Calculated properties

Formula	Space group	System	Functional	Remark	Result	measured
As2Se3	-	nanosheet, +1.6% uniaxial strain along a shortest lattice vector, other dimensions held	PET-MAD-S 1.6 (machine-learned potential)	doubtful: it relaxed to a cell whose proportions differ from the given one's by over 8%	lowest zone-center optical phonon frequency (negative if imaginary) 23.21 1/cm	-
Sb5Sn	#155	-	r2SCAN	doubtful: it includes the strain energy of another functional's geometry	formation enthalpy 0.36 eV atom⁻¹	-
monoclinic GaAlO3	-	+5.4% shear strain between [010] and [001]	HSE06@PBE	-	calculated VBM–CBM gap 5.17 eV	GaAlO3 (alloy, R-3c): band gap = 6.45 eV (film, XPS energy-loss onset)
Co	#69	-	PBE	not the ground state	total magnetic moment per atom 0.00 μB per atom	Co (P63/mmc): saturation moment per atom = 1.8 μB (saturation magnetization)
CdZnS2	#156	-	PET-OMAD-S (machine-learned potential)	-	formation enthalpy -0.70 eV atom⁻¹	-
YIn2AlN4	#139	at 8 GPa	HSE03	-	calculated lowest direct band-gap energy E_dir 1.758 eV	-
SnCSi2O8	Immm	-	PBE	-	lowest zone-center optical phonon frequency (negative if imaginary) -468.9 1/cm	-
ScGaAlN3	#156	-	PBEsol	-	lowest zone-center optical phonon frequency (negative if imaginary) 134.7 1/cm; mean clamped-ion dielectric constant 8.011; direction-averaged n(0) 2.830	-
orthorhombic CaCl2	Pnnm	-	LDA	-	lowest zone-center optical phonon frequency (negative if imaginary) 62.47 1/cm	-
Ga3Al3NSb5	#156	-	LDA	-	formation enthalpy -0.01 eV atom⁻¹	-
WMo3N2	#12	-	r2SCAN+rVV10	-	calculated VBM–CBM gap 0.00 eV	-
Sr4ScNbSe8	#12	-	PBE	-	cell volume per atom 29.4 Å^3/atom	-
Sr3AsSb	Pm-3m	at 1.5 GPa	HSE06	-	calculated lowest direct band-gap energy E_dir 0.904 eV	-
MoGeSi	#107	-1.2% biaxial strain in the (110) plane	PBE	doubtful	average DOS within approximately ±0.2 eV of the Fermi level 0.105 states/eV per atom	-
orthorhombic perovskite BaTiO3	-	-1.5% biaxial strain in the (010) plane	rigid-ion Morse (force field)	doubtful	cell volume per atom 12.6 Å^3/atom	unstrained BaTiO3 (Amm2): volume = 12.87 Å³/atom (diffraction)
Zr3CN	#161	+3% biaxial strain in the (0001) plane	PBEsol	doubtful	E(ε) − E(0) 30.50 meV per atom	-
MnPS3	#12	+1.8% shear strain between [010] and [100]	rev-vdW-DF2	-	⟨dNN⟩ 2.147 Å; shortest Mn–neighbor distance in the first coordination shell 2.559 Å; maximum first-shell Mn–neighbour separation r_max 2.584 Å	-
InGaAlAs3	P3m1	-	r2SCAN	-	cell volume per atom 24.6 Å^3/atom	-
RuZrTiN3	#156	-	PBEsol	-	average DOS within approximately ±0.2 eV of the Fermi level 0.387 states/eV per atom	-
KLiS2	#194	-	LDA	-	conduction-band effective mass 0.68 mₑ	-
GaLuO3	#148	-	PBEsol	without LO-TO splitting	top zone-centre optical mode 643 1/cm	-
NiSi	Pmmn	-	PBEsol	-	formation enthalpy -0.55 eV atom⁻¹	NiSi (Pnma): formation enthalpy = -20.6 kcal/mol (298 K)
beta-LiAl	Fd-3m	+1% uniaxial strain along [001]	PET-OMAD-S (machine-learned potential)	-	E(ε) − E(0) 0.201 meV per atom; uniaxial stress (tension positive) 0.411 GPa	-
PtNiTe2	#164	-	r2SCAN	doubtful: it includes the strain energy of another functional's geometry	formation enthalpy -0.18 eV atom⁻¹	-